CuCdO2 (P3m1), on the lattice of CuZnO2 / rSCAN / DOS within ~0.2 eV of E_F: 0.739 states/eV per atom / mean Fermi speed: 1.839 10⁵ m/s
monoclinic PtAgCu₂ (P2/m, #10), +2% (001) biaxial strain / EAM (force field) / volume per atom: 14.0 A^3/atom
trigonal In₃AlGa₂N₆ (P31m, #157) / GFN1-xTB (tight binding) / volume per atom: 14.9 A^3/atom
trigonal elemental selenium, -2% uniaxial deformation along [0001] / r2SCAN+rVV10 (remark: doubtful: it relaxed to a cell whose proportions differ from the given one's by over 8%) / volume per atom: 27.1 A^3/atom [experimental value: unstrained Se (P3121): volume 27.26 Å³/atom (diffraction)]
trigonal SrAl₂Si₂ (P3̄m1, #164) / r2SCAN+rVV10 / DOS within ~0.2 eV of E_F: 0.096 states/eV per atom
rhombohedral PtFe₃ (R3̄m, #166) / DFT (PBEsol) / volume per atom: 12.6 A^3/atom [experimental value: PtFe3 (Pm-3m): volume 12.97 Å³/atom (diffraction)]
tetragonal InGaN₂ (P4̄m2, #115) / GW (G0W0 from PBE) / computed E_g^dir: 0.895 eV [experimental value: In0.5Ga0.5N (alloy, wurtzite, P63mc): band gap 1.75 eV (film, 295 K, optical absorption)]
L12 CuNi₃, external pressure of 4 GPa / DFT (PBEsol) / lattice parameter along the a axis: 3.465 angstrom / theoretical density: 9.566 g/cm³ / average nearest-neighbor distance: 2.450 angstrom / smallest first-neighbour distance of nickel: 2.450 angstrom / longest Ni–neighbour distance in the first coordination sphere: 2.450 angstrom / volumetric change: -1.792 %